First-principles data

According to PBEsol, the (100) facet of Fe2SeTe in Pmmn (5.8 Å film) has a work function φ of 4.6 eV.
At the LDA level, a nanosheet of SnCuS2 in P4mm (3 layers) (remark: doubtful) shows a work function φ of 4.4 eV.
According to PW91, the (001) facet of Rh3Te4 in C2/m (17.8 Å film) has a work function φ of 4.8 eV.
At the PBEsol level, the (001) surface of Ta2NbC3 in I4/mmm (20.0 Å film) shows a work function φ of 3.8 eV.
According to AM05, the (010) facet of InSn in C2/m (8.5 Å film) has a work function φ of 3.6 eV.
At the r2SCAN level, the (11-20) facet of Cu5Zn2 in R-3m (3.9 Å film) shows a work function φ of 4.1 eV.
According to LDA, the (001) facet of Co2C in Pnnm (7.1 Å film) has a work function φ of 5.5 eV.
At the PBEsol level, the (100) surface of KCoMnAs2 in I-4m2 (3.8 Å film) shows a work function φ of 4.3 eV.
According to vdW-DF2, a (111) film of Mo (about 8 Å thick, with Nb for the outermost Mo) has a work function φ of 3.4 eV.
At the MS2 level, the (111) facet of fcc Ba (14.3 Å film) shows a work function φ of 2.4 eV. Measurements on Ba (phase not stated) find a work function of 2.52 eV (average over faces, photoelectric).
At the PBE level, the (101) facet of MnSi2 in I4/mcm (5.4 Å film) (remark: doubtful) shows a work function φ of 4.6 eV.
At the PBE level, the (10-10) surface of L11 NiCu in R-3m (5.7 Å film) shows a work function φ of 4.8 eV.
At the PBEsol level, a (100) thin film of Ag3Sn (about 7 Å thick) shows a work function φ of 4.5 eV.
According to LDA, the (11-20) surface of ZrBeSi in P63/mmc (3.7 Å film) has a work function φ of 4.3 eV.
According to PBE, the (010) facet of PtNiSn2 in Pnnm (3.5 Å film) has a work function φ of 4.4 eV.
At the PBE level, the (100) facet of WRuO4 in Cmmm (6.8 Å film) shows a work function φ of 5.6 eV.
At the r2SCAN level, a (001) thin film of TiSe (about 9 Å thick) shows a work function φ of 3.9 eV.
At the PBEsol level, the (10-10) facet of hexagonal Pt2Si (11.2 Å film) shows a work function φ of 5.2 eV. Measurements on Pt2Si (I4/mmm) find a work function of 5.17 eV (photoemission in ultrahigh vacuum).
According to PBE, the (100) facet of Ti3Ta2NbC6 in C2/m (4.7 Å film) has a work function φ of 4.0 eV.
At the PBEsol level, the (100) surface of ZrGa3 in I4/mmm (9.7 Å film) shows a work function φ of 4.3 eV.
At the PBE+D3(BJ) level, the (001) facet of rock-salt InAs (11.3 Å film) shows a work function φ of 4.5 eV. Measurements on InAs (zincblende, F-43m) find a work function of 4.55 eV.
According to PBEsol, the (001) surface of orthorhombic MnP in Pnma (8.8 Å film) has a work function φ of 5.0 eV.
At the PBE level, the (110) facet of Nb3Mo4 in C2/m (4.4 Å film) shows a work function φ of 4.1 eV.
At the LDA level, the (100) facet of Ti2CO2 in I-4m2 (6.5 Å film) shows a work function φ of 4.1 eV.